Computed values

orthorhombic LaLuO3 was studied in TASK, where its calculated band gap equals 5.38 eV. When it is measured, the optical gap is 5.6 eV (at an unstated temperature, on a single crystal).
Within r2SCAN+U, praseodymium orthoferrite (PrFeO3) (remark: 4f levels left out) is found to have a calculated band gap of 2.71 eV. In experiments on it, the band gap is 1.99 eV (powder, diffuse reflectance).
Within HSE06+D3, chalcopyrite CuAlTe2 is found to have a calculated band gap of 2.26 eV. As measured, CuAlTe2 (I-42d) has a band gap of 2.06 eV.
CdGaSbTe [Pmn21] was studied in HSE06, where its calculated band gap equals 0.94 eV.
Within HSE06, La3Ga5ZrO14 (lanthanum gallium zirconium oxide) [P321] is found to have a calculated band gap of 5.59 eV.
GdNi7O12 (gadolinium nickel oxide) [Im-3] was studied in r²SCAN, where its calculated band gap equals 0.00 eV.
Within r²SCAN, Ba3IrO5 (barium iridium oxide) [Immm] is found to have a calculated band gap of 0.00 eV.
3R-AgGaO2 was studied in r²SCAN, where its calculated band gap equals 1.10 eV. In the lab, it shows a band gap of 2.38 eV (α, delafossite).
Sc2SnN (scandium tin nitride) [P63/mmc] was studied in r2SCAN+rVV10, where its calculated band gap equals 0.00 eV.
ZnIn2SnSb4 (zinc indium tin antimonide) [I-42m] was studied in r2SCAN+rVV10 (remark: without spin-orbit coupling), where its calculated band gap equals 0.11 eV.
Within r2SCAN+rVV10, Cs2Ba2O3 (cesium barium oxide) [R-3m] is found to have a calculated band gap of 1.77 eV.
Al5Sb3Te3 [Pmm2] was studied in HSE06, where its calculated band gap equals 1.48 eV.
K2Hg3F8 [C2/m] was studied in HSE06, where its calculated band gap equals 3.76 eV.
Within HSE06, Sr2Cu(SeO3)2Cl2 [P21/c] is found to have a calculated band gap of 3.69 eV.
Within r²SCAN, Sr2FeAl3O8 (strontium iron aluminum oxide) [P21] is found to have a calculated band gap of 2.80 eV.
Within HSE06, CsCu2Br3 (cesium copper bromide) [Cmcm] is found to have a calculated band gap of 3.09 eV. Experiment gives it an optical gap of 3.89 eV (powder, photoluminescence excitation peak at room temperature).